Simulation summary

GaSr<sub>2</sub>Ba [P4mm] by MS2 (remark: doubtful: it includes the strain energy of another functional's geometry) => heat of formation -0.18 eV per atom
TaAg<sub>3</sub>SSe<sub>3</sub> [R3m] by DFT-PBEsol => minimum optical phonon frequency ω<sub>min</sub> at the Γ point (imaginary modes negative) 43.28 cm⁻¹, average electronic part of the relative permittivity 5.575, long-wavelength index of refraction (isotropic average) 2.361, birefringence n<sub>∥</sub> − n<sub>⊥</sub> relative to the optic axis 0.027
AgLaO<sub>3</sub> [Ama2] by DFT-HSE06 => heat of formation -1.77 eV per atom
Zn<sub>2</sub>Ca<sub>2</sub>SiAs [P-6m2] by DFT-r2SCAN (remark: without LO-TO splitting) => highest optical phonon frequency at Γ 338 cm⁻¹
Al<sub>3</sub>InP<sub>3</sub>Sb [Pmm2] by SG4 => longitudinal acoustic velocity (polycrystalline average) 5.753 km/s, v<sub>t</sub> (polycrystal) 3.116 km/s, θ<sub>D</sub>^el 361.8 K
NaLiCdO2 [P3m1], +3% biaxial strain in the (11-20) plane, other dimensions held by DFT-PBEsol => minimum optical phonon frequency ω<sub>min</sub> at the Γ point (imaginary modes negative) 109.8 cm⁻¹
Nb<sub>3</sub>Ge<sub>5</sub>As [C2] by DFT (LDA) => heat of formation -0.44 eV per atom
zinc-blende GaAs [F-43m], +4.5% uniaxial strain along [001], other dimensions held by BLYP => strain energy 12.66 meV atom⁻¹, σ (uniaxial, tension positive) 3.476 GPa
rhombohedral arsenic(III) telluride, -3% uniaxial strain along [0001] by DFT (LDA) (remark: without LO-TO splitting) => highest optical phonon frequency at Γ 194 cm⁻¹ [measured: unstrained As2Te3 (R-3m): highest zone-centre phonon 198.3 cm⁻¹ (powder, 295 K, Raman scattering)]
ordered Sr<sub>0.5</sub>Ca<sub>0.5</sub>N<sub>6</sub> [F222] by rev-vdW-DF2 => mean atomic volume 14.2 Å3/atom
AlBN<sub>2</sub> [P-4m2], +2.25% shear strain between [100] and [001] by DFT-PBEsol => strain energy 2.701 meV atom⁻¹, stress in shear 4.766 GPa
GaInPSb [Pmm2], +1.5% uniaxial strain along [100] by DFT-HSE06 => longest Sb bond length in the first coordination shell 2.772 Å, mean transverse normal strain -0.369 %
Al<sub>2</sub>CuV [P4/mmm] by PET-OMAD-S (machine-learned potential) => elastic stiffness coefficient c<sub>44</sub> 92.18 GPa, Poisson's ratio ν<sub>H</sub> in the Hill approximation 0.234, longitudinal acoustic velocity (polycrystalline average) 6.798 km/s, v<sub>t</sub> (polycrystal) 4.006 km/s, θ<sub>D</sub>^el 556.9 K
Li4ZnAs2 [R-3m] by PET-MAD-S 1.6 (machine-learned potential) => minimum optical phonon frequency ω<sub>min</sub> at the Γ point (imaginary modes negative) 36.62 cm⁻¹
AlGaSc [Pmma] by DFT-PBEsol => minimum optical phonon frequency ω<sub>min</sub> at the Γ point (imaginary modes negative) 76.06 cm⁻¹
In<sub>3</sub>AlAs<sub>2</sub>Bi<sub>2</sub> [P3m1], on the lattice of In3AlAs2Sb2 by mBEEF => theoretical energy gap 0.00 eV
ScGa4N5 [I4/m] by GFN1-xTB (tight binding) => minimum optical phonon frequency ω<sub>min</sub> at the Γ point (imaginary modes negative) 127.9 cm⁻¹
Al<sub>3</sub>PtTi<sub>2</sub> [P3m1] by r²SCAN-L => mean atomic volume 16.1 Å3/atom
Al<sub>2</sub>GaP<sub>3</sub> [P3m1], +1% uniaxial strain along [0001] by GFN1-xTB (tight binding) => mean atomic volume 21.9 Å3/atom
Ag2HgSnTe4 [I-42m] by DFT-r2SCAN => volumetric mass density 6.382 g/cc, nearest-neighbor distance averaged over all atoms 2.791 Å, unit cell dimension a 6.473 Å, cell length c 12.98 Å, average of the 4 shortest interatomic distances from the Ag site 2.776 Å
Cu<sub>2</sub>Mg<sub>2</sub>Ba<sub>3</sub>As<sub>4</sub> [P-3m1] by DFT-HSE06 => theoretical energy gap 0.87 eV
Nb<sub>4</sub>B<sub>2</sub>SnS [P-6m2] by MACE-MPA-0 (machine-learned potential) (remark: without LO-TO splitting) => highest optical phonon frequency at Γ 415 cm⁻¹
SnPtMg<sub>2</sub> [P6<sub>3</sub>/mmc] by DFT-PBEsol => elastic stiffness coefficient c<sub>33</sub> 170.2 GPa, elastic stiffness coefficient c<sub>44</sub> 37.68 GPa, Poisson's ratio ν<sub>H</sub> in the Hill approximation 0.309, longitudinal acoustic velocity (polycrystalline average) 4.323 km/s, v<sub>t</sub> (polycrystal) 2.273 km/s, θ<sub>D</sub>^el 282.0 K
dizirconium carbide [P-31m] by DFT-r2SCAN (remark: without LO-TO splitting) => highest optical phonon frequency at Γ 532 cm⁻¹
GaMoHf [I4mm] by DFT-PBEsol => bulk resistivity at room temperature 60.1 μΩ·cm
PdK<sub>2</sub>Se<sub>2</sub> [Immm] by DFT-PBEsol => minimum optical phonon frequency ω<sub>min</sub> at the Γ point (imaginary modes negative) 64.40 cm⁻¹
InTiHf<sub>3</sub> [Imm2], +1% uniaxial strain along [100] by MACE-MPA-0 (machine-learned potential) => strain energy 0.463 meV atom⁻¹, σ (uniaxial, tension positive) 0.679 GPa
Sn<sub>2</sub>Ni<sub>3</sub>Cu<sub>2</sub> [R-3m] by r²SCAN+rVV10 => heat of formation -0.04 eV per atom
TiSiC<sub>2</sub> [P-4m2], at 4.5 GPa by DFT-PBEsol => theoretical minimum vertical band gap 0.352 eV
Ag<sub>2</sub>LaGeSi [I4mm] by SevenNet-0 (machine-learned potential) => mean atomic volume 20.6 Å3/atom
Sc3FeO [Pm-3m] by DFT-HSE06 => theoretical energy gap 0.00 eV
Al<sub>3</sub>Pd<sub>4</sub> [Immm] by PET-OMat-S (machine-learned potential) => minimum optical phonon frequency ω<sub>min</sub> at the Γ point (imaginary modes negative) 56.48 cm⁻¹